Task: estimate the MACE-MPA-0 (machine-learned potential) result for CsZn4P2As in P4/mmm.
Answer: bulk modulus B 31 GPa

Task: estimate the r2SCAN+D3(BJ) result for ZrSe2 in Cmc2_1.
Answer: V/N 25.9 Å³ per atom

Task: estimate the vdW-DF3-opt1 result for AgIn3P2Se2 in P-4m2.
Answer: E_form -0.27 eV per atom

Task: estimate the HSE06 result for scheelite-type YVO4.
Answer: theoretical electronic band gap 4.40 eV
When YVO4 (zircon, I41/amd) is measured, the band gap is 3.8 eV (single crystal, optical absorption and reflectance).

Task: estimate the PET-OMAD-S (machine-learned potential) result for CaMg3Sc2Ag6 in I4mm.
Answer: bulk modulus B 63 GPa

Q: What does AM05 give for Au2ZnSnS3Se in P1?
A: The E_form is -0.21 eV per atom.

Q: What does LDA give for Sn2PbGeSe2Te2 in Pm (under biaxial strain of +1.6% in the (001) plane)?
A: The ΔE vs. the undeformed cell is 3.418 meV atom⁻¹ and the mean in-plane stress (negative in compression) is 1.226 GPa.

Q: What does GAM give for SrRu2O6 in P-31m (-1.6% biaxial strain in the (10-10) plane) (remark: without LO-TO splitting)?
A: The top zone-centre optical mode is 625 cm^-1.
When unstrained SrRu2O6 (layered hexagonal, Ru honeycomb, P-31m) is measured, the highest zone-centre phonon is 632.5 cm⁻¹ (powder, 300 K, polarized Raman).

Q: What does PBEsol give for body-centered cubic Li (-2.4% axial strain in the [001] direction)?
A: The D(E) averaged from about 0.2 eV below to about 0.2 eV above E_F is 0.483 states/eV per atom, the Fermi-surface average of v_F is 8.341 10⁵ m/s, the direction-averaged ω_p is 6.712 eV, the intraband plasma frequency ω_p (E ∥ ab) is 6.697 eV, the intraband plasma energy for polarisation parallel to the c axis is 6.743 eV and the direction-averaged resistivity scaling figure of merit (ρ_0λ) is 9.416 10⁻¹⁶ Ω m².
As measured, unstrained Li (Im-3m) has a plasma energy of 6.4 eV (Drude fit to optical data).

Task: estimate the PET-MAD-S 1.6 (machine-learned potential) result for Hf4PdGa in I422.
Answer: elastic stiffness coefficient c44 64.12 GPa, VRH Poisson's ratio 0.338, longitudinal sound speed in the polycrystalline material 3.781 km s⁻¹, v_t (polycrystal) 1.870 km s⁻¹ and elastic Debye temperature θ_D 231.4 K

Task: estimate the r2SCAN result for Ni6GaAs in P4/mmm.
Answer: D(E) averaged from about 0.2 eV below to about 0.2 eV above E_F 0.677 states/eV per atom

Q: What does TASK give for Ca2WS5 in C2?
A: The electron effective mass m* is 1.91 mₑ.